Relaxed structures from a DFT study of Ge on La's site in La2O3 (Ia-3)

They can include metastable forms and reference structures, such as a clean host or a free molecule. Learned potentials proposed many of the starting structures, and made any amorphous part.

A periodic cell (GeLa31O48, charge -1), relaxed in r2SCAN with forces of up to 0.31 eV/Å left:
80
Lattice="0 0 -11.3787 0 11.3787 0 11.3787 0 0" pbc="T T T"
La 2.842 3.156 -11.371
La 0.017 5.674 -11.363
La 8.552 8.219 -11.366
O 4.111 1.449 -10.201
O 7.269 4.21 -10.241
O 1.619 7.172 -10.2
O 9.757 9.813 -10.122
O 1.425 10.295 -9.967
O 1.187 4.12 -9.889
O 6.856 7.257 -9.912
O 4.499 9.753 -9.906
O 7.116 1.098 -9.816
O 4.253 4.528 -9.778
O 9.939 6.826 -9.758
O 9.964 1.865 -9.725
La 5.717 2.821 -8.882
La 11.363 8.541 -8.881
La 3.169 0.02 -8.55
La 8.923 0.04 -8.591
La 8.219 5.647 -8.539
La 2.536 5.688 -8.52
La 11.362 2.844 -8.208
La 5.718 8.53 -8.202
O 1.472 1.128 -7.286
O 4.25 6.854 -7.263
O 7.171 10.226 -7.296
O 4.518 1.564 -7.182
O 9.926 4.544 -7.233
O 6.867 4.075 -7.148
O 1.177 7.29 -7.143
O 10.267 9.792 -7.147
O 7.298 7.136 -6.856
O 4.09 9.917 -6.867
O 9.82 1.454 -6.763
O 1.611 4.248 -6.824
La 2.847 2.508 -5.705
La 0.01 5.698 -5.673
La 5.711 5.672 -5.691
La 2.852 8.204 -5.674
La 8.55 8.876 -5.718
La 0.004 11.377 -5.672
La 5.705 11.371 -5.716
La 8.563 3.166 -5.649
O 7.246 1.456 -4.551
O 4.109 4.215 -4.538
O 9.812 7.18 -4.506
O 1.586 9.89 -4.484
O 1.187 1.578 -4.251
O 6.837 9.763 -4.268
O 10.258 4.129 -4.213
O 4.539 7.256 -4.233
O 4.231 1.143 -4.128
O 7.165 4.525 -4.087
O 1.465 6.868 -4.076
O 9.915 10.193 -4.111
La 5.684 2.829 -3.176
La 11.359 8.546 -3.154
La 2.546 0.014 -2.843
La 8.206 0.01 -2.849
La 3.182 5.67 -2.845
La 8.893 5.679 -2.83
La 0.03 2.813 -2.491
La 5.719 8.514 -2.532
O 9.719 1.426 -1.893
O 7.168 6.836 -1.593
O 4.226 10.162 -1.599
O 6.746 1.534 -1.478
O 4.534 4.1 -1.464
O 1.496 4.568 -1.544
O 10.239 7.285 -1.449
O 1.76 1.495 -1.261
O 1.103 9.842 -1.326
O 4.12 7.132 -1.169
O 7.272 9.893 -1.158
O 9.819 4.28 -1.124
La 8.572 2.484 -0.046
La 5.716 5.664 -0.007
La 2.906 8.814 -0.008
Ge 0.339 11.049 -0.009
La 5.691 11.364 -0.009

A periodic cell (GeLa31O48, atomic moments summing to 0.8 μB), relaxed in r2SCAN with forces of up to 0.17 eV/Å left:
80
Lattice="0 0 -11.3787 0 11.3787 0 11.3787 0 0" pbc="T T T"
La 0.018 5.678 -11.365
La 2.822 3.13 -11.323
O 10.11 10.025 -10.465
O 4.13 1.453 -10.201
O 7.269 4.225 -10.231
O 1.631 7.19 -10.198
O 1.454 10.404 -10.017
O 1.192 4.136 -9.886
O 6.882 7.288 -9.93
O 4.477 9.749 -9.913
O 7.141 1.09 -9.817
O 4.232 4.501 -9.795
O 9.953 6.932 -9.762
O 10.003 1.855 -9.747
La 5.729 2.825 -8.876
La 0.058 8.562 -8.905
La 8.968 0.059 -8.631
La 3.182 0.036 -8.539
La 2.546 5.689 -8.511
La 8.23 5.679 -8.547
La 11.377 2.858 -8.2
La 5.709 8.531 -8.211
O 1.47 1.131 -7.258
O 4.249 6.851 -7.257
O 7.187 10.232 -7.327
O 4.521 1.58 -7.166
O 6.879 4.092 -7.155
O 9.93 4.551 -7.246
O 1.191 7.317 -7.152
O 10.274 9.813 -7.233
O 7.294 7.141 -6.864
O 4.088 9.918 -6.864
O 9.805 1.432 -6.807
O 1.619 4.25 -6.815
La 8.558 8.88 -5.754
La 0.003 0.003 -5.671
La 2.848 2.502 -5.678
La 8.557 3.16 -5.663
La 0.011 5.703 -5.684
La 5.707 5.67 -5.69
La 2.868 8.204 -5.655
La 5.702 11.368 -5.71
O 7.242 1.454 -4.557
O 4.108 4.207 -4.522
O 9.799 7.171 -4.515
O 1.602 9.906 -4.44
O 6.843 9.741 -4.286
O 1.187 1.57 -4.178
O 10.253 4.117 -4.209
O 4.535 7.234 -4.218
O 4.204 1.133 -4.083
O 7.166 4.524 -4.092
O 1.456 6.858 -4.066
O 9.916 10.192 -4.146
La 5.693 2.821 -3.168
La 11.339 8.532 -3.168
La 8.196 -0.001 -2.861
La 2.495 0.006 -2.815
La 3.169 5.645 -2.833
La 8.883 5.677 -2.827
La 11.334 2.803 -2.474
La 5.707 8.513 -2.54
O 9.703 1.385 -1.849
O 7.186 6.867 -1.573
O 4.189 10.164 -1.609
O 6.745 1.522 -1.471
O 1.484 4.474 -1.527
O 10.232 7.267 -1.456
O 4.503 4.066 -1.443
O 0.999 9.841 -1.296
O 4.117 7.124 -1.171
O 7.269 9.89 -1.157
O 9.819 4.279 -1.112
O 1.46 1.208 -0.922
La 8.558 2.485 -0.041
La 5.715 5.666 -0.004
La 8.58 8.239 -0.025
La 2.912 8.817 -0.026
Ge 0.351 11.037 -0.008
La 5.695 11.358 -0.006
